Na2HgSiS2Se2 [Fmm2, orthorhombic]
functional: HISS+SOC
remark: doubtful
reciprocal of the direction-averaged inverse hole effective mass: 0.929 mₑ

CoPdSi [P4/nmm, tetragonal]
functional: WC
average DOS within approximately ±0.4 eV of the Fermi level: 0.848 states/eV per atom

Cs2PtF6 [Fm-3m]
functional: DFT (PBEsol)
E_f: -2.19 eV per atom

BaZn2Al2 [P4/mmm, tetragonal]
functional: MACE-MPA-0 (machine-learned potential)
K0: 48 GPa

BaTiN2 [I-42d]
functional: DFT (PBEsol)
E_f: -1.34 eV per atom

GaTe [R-3m, rhombohedral], [11-20] axis strained uniaxially by +1.5%
functional: r²SCAN+D3(BJ)
energy relative to the unstrained structure: 1.449 meV per atom
uniaxial stress (tension positive): 1.002 GPa

TiAg [P-3m1, trigonal], superlattice with 4/4 periodicity
functional: EAM (force field)
volume per atom: 17.6 Å³ per atom
expt.: TiAg (P4/mmm): volume = 17.17 Å³/atom (diffraction)

RbNa2H2F [I4/mmm, tetragonal]
functional: DFT (r2SCAN)
computed minimum direct band gap: 4.486 eV

Cu2Ga2SeTe3 [C2], -3.6% biaxial strain in the (001) plane, other dimensions held
functional: DFT (PBEsol)
frequency of the lowest Γ-point optical mode (negative values denote imaginary frequencies): 46.94 cm-1

GaBAs2 [P-4m2, tetragonal], at 6 gigapascals
functional: DFT (PBEsol)
remark: without LO-TO splitting
highest-frequency Γ mode without LO–TO splitting: 639 cm-1

ordered K0.5Rb0.5AlS2 [Pm, monoclinic]
functional: evGW0@r²SCAN
computed bandgap energy: 5.43 eV

Mg2SiO4 [Fd-3m, cubic], (110) biaxial strain, ε = +2%
functional: rigid-ion Morse (force field)
energy relative to the unstrained structure: 8.142 meV per atom
avg. in-plane stress (+ = tension): 6.564 GPa

Ag3In [P6_3/mmc, hexagonal]
functional: DFT (PBEsol)
average DOS within approximately ±0.2 eV of the Fermi level: 0.297 states/eV per atom

LaRhPb3 [I4mm, tetragonal]
functional: DFT (LDA)
computed bandgap energy: 0.00 eV

ordered Ba0.5Ca0.5AgTeF [P4mm, tetragonal]
functional: DFT (r2SCAN)
computed minimum direct band gap: 1.830 eV

ordered Sc0.4In0.4Al0.2N [R-3m, rhombohedral], at 4.5 gigapascals
functional: DFT (PBEsol)
volume per atom: 10.9 Å³ per atom

MoNi2P2 [P-3m1]
functional: DFT (r2SCAN)
E_f: -0.49 eV per atom

Mg4GeSe5 [I4/m], +0.5% biaxial strain in the (001) plane
functional: DFT (LDA)
energy relative to the unstrained structure: 0.458 meV per atom
avg. in-plane stress (+ = tension): 0.793 GPa

SrPtGa2Si [I4mm, tetragonal]
functional: HISS
computed bandgap energy: 0.00 eV

Sc4Bi3Te [Cmmm]
functional: DFT (PBEsol)
volume per atom: 25.8 Å³ per atom

RbO2Cl [Cmcm, orthorhombic]
functional: DFT (r2SCAN)
volume per atom: 20.0 Å³ per atom

beta-Si3N4 [P6_3/m, hexagonal], +2% uniaxial deformation along [0001], cell otherwise fixed
functional: DD-r²SCANH
computed bandgap energy: 6.52 eV
expt.: unstrained Si3N4 (amorphous): band gap = 5.0 eV (stoichiometric)

Al3BP3Sb [Amm2, orthorhombic]
functional: PET-MAD-S 1.6 (machine-learned potential)
frequency of the lowest Γ-point optical mode (negative values denote imaginary frequencies): 87.18 cm-1
direction-averaged lattice contribution to the thermal conductivity at 300 K: 54.59 W m-1 K-1
average lattice thermal conductivity of the isotopically pure crystal at 300 K: 55.92 W m-1 K-1

B3N2P [Imm2], +1.2% biaxial strain in the (100) plane
functional: r²SCANh
computed bandgap energy: 1.33 eV

CaScSe2 [P4/mmm]
functional: DFT (LDA)
volume per atom: 21.3 Å³ per atom

TiMoPtAl [Pmmm, orthorhombic]
functional: EAM (force field)
remark: doubtful: it relaxed to a cell whose proportions differ from the given one's by over 8%; without LO-TO splitting
highest-frequency Γ mode without LO–TO splitting: 280 cm-1

K4AuBr2Cl [P2/m, monoclinic]
functional: RS-DDH
computed bandgap energy: 5.21 eV

MoAl2 [Cmmm]
functional: SevenNet-l3i5 (machine-learned potential)
frequency of the lowest Γ-point optical mode (negative values denote imaginary frequencies): 106.6 cm-1

ordered In0.8Al0.2Sb0.6P0.4 [Cm, monoclinic], +1% biaxial strain in (001), no Poisson relaxation
functional: DFT (PBEsol)
remark: without LO-TO splitting
highest-frequency Γ mode without LO–TO splitting: 392 cm-1

Pd2PtAu [P4/mmm, tetragonal]
functional: optB86b-vdW
average DOS within approximately ±0.2 eV of the Fermi level: 1.597 states/eV per atom
average vF: 2.571 10⁵ m/s

Ga3Al4Sb7 [I-4m2, tetragonal]
functional: DFT (PBEsol)
volume per atom: 28.9 Å³ per atom

zinc-blende CdS [F-43m, cubic]
functional: DFT (r2SCAN)
volume per atom: 25.4 Å³ per atom
expt.: volume = 24.81 Å³/atom (diffraction)